Computed values

| Compound | Symmetry | Case | Theory | Remark | Result | experimental value |
|---|---|---|---|---|---|---|
| HfSiO4 | I41/amd | +1% biaxial strain in the (100) plane | PBEsol | - | lowest zone-centre optic mode frequency (negative when imaginary) 146.1 cm-1; κl,avg (300 K) 16.56 W/mK; lattice thermal conductivity perpendicular to the c axis at 300 K 16.16 W/mK; phonon thermal conductivity along the c-axis at 300 K 17.38 W/mK; κl,avg (300 K, no isotope scattering) 16.66 W/mK | unstrained HfSiO4 (I41/amd): thermal conductivity 13.3 W/(m K) (polycrystal, 97.6% dense, 303 K, laser flash and hot disk), thermal conductivity 11 W/(m K) (polycrystal, 295 K) |
| Y2S3 | C2/m | - | PET-OMat-S (machine-learned potential) | - | lowest zone-centre optic mode frequency (negative when imaginary) 79.03 cm-1 | - |
| RbKSb2S4 | C2 | +1.6% (001) biaxial strain | PBEsol | - | lowest zone-centre optic mode frequency (negative when imaginary) 42.64 cm-1 | - |
| Fe2Co2Al | R-3m | - | EAM (force field) | - | lowest zone-centre optic mode frequency (negative when imaginary) 172.2 cm-1 | - |
| Hf2MoIn | P4/mmm | at 2 GPa | r²SCAN | - | lowest zone-centre optic mode frequency (negative when imaginary) 93.61 cm-1 | - |
| Zr2PdSi2 | Immm | - | PET-OMat-S (machine-learned potential) | - | lowest zone-centre optic mode frequency (negative when imaginary) 117.2 cm-1 | - |
| Mg4CuZn | I422 | - | PET-OMat-S (machine-learned potential) | - | lowest zone-centre optic mode frequency (negative when imaginary) 121.4 cm-1 | - |
| MoRuIrO6 | P3m1 | +1% (0001) biaxial strain, out-of-plane dimension fixed | PET-OMat-S (machine-learned potential) | - | lowest zone-centre optic mode frequency (negative when imaginary) 142.5 cm-1 | - |
| ZrMoZn4 | F-43m | - | HSEsol | - | lowest zone-centre optic mode frequency (negative when imaginary) 100.6 cm-1 | - |
| SO2 | P21 | under 1.5 GPa | r²SCAN+D3(BJ) | - | lowest zone-centre optic mode frequency (negative when imaginary) 71.44 cm-1 | - |
| L12 Fe3Ge | - | -3% strain applied along the [111] axis | LDA | - | lowest zone-centre optic mode frequency (negative when imaginary) 162.8 cm-1 | - |
| NaBO2 | Cmc21 | -3% strain applied along the [010] axis | PET-OMat-S+D3(BJ) (machine-learned potential) | doubtful: it relaxed to a cell whose proportions differ from the given one's by over 8% | lowest zone-centre optic mode frequency (negative when imaginary) 11.54 cm-1 | - |
| Pb2SnNbO6 | R3m | - | HSE06 | - | lowest zone-centre optic mode frequency (negative when imaginary) -56.16 cm-1 | - |
| BaLa2ZnSe5 | I4/mcm | - | r²SCAN | - | lowest zone-centre optic mode frequency (negative when imaginary) 54.61 cm-1; average high-frequency dielectric constant 7.139; mean long-wavelength refractive index 2.672 | - |
| MgZrIrCu | F-43m | - | HSE06 | - | lowest zone-centre optic mode frequency (negative when imaginary) 108.0 cm-1 | - |
| AlPS2Se2 | P1 | - | r²SCAN | - | lowest zone-centre optic mode frequency (negative when imaginary) 76.08 cm-1; average high-frequency dielectric constant 5.277; mean long-wavelength refractive index 2.297 | - |